First-principles data

## LiN3 (C2/m)
r2SCANh results
calculated direct gap Eg^dir: 5.44 eV

## In₂Li₂S₆Si (Cc), with r2SCAN cell and atomic positions
B3LYP results
calculated direct gap Eg^dir: 3.56 eV
experiment: band gap = 3.61 eV (powder)

## BaMnO₃ (P6₃mc), geometry: r2SCAN+U
r2SCAN0 results
calculated direct gap Eg^dir: 4.92 eV

## NaO₄V₂ (C2/c)
HSEsol results
calculated direct gap Eg^dir: 1.46 eV

## hexagonal AlO₃Y, with r2SCAN cell and atomic positions
G₀W₀@PBE results
calculated direct gap Eg^dir: 6.25 eV

## Cs₂Hg₃S₄ (Ibam), at the r2SCAN+rVV10 geometry
G₀W₀@HSE06 results
calculated direct gap Eg^dir: 3.52 eV
experiment: band gap = 2.81 eV (direct)

## spinel CdCr₂S₄ (Fd-3m)
PBE0 results
calculated direct gap Eg^dir: 2.81 eV

## Cu₂O₅S₂Sc₂Sr₃ (I4/mmm)
LAK results
calculated direct gap Eg^dir: 2.30 eV
experiment: band gap = 3.11 eV (powder, diffuse reflectance)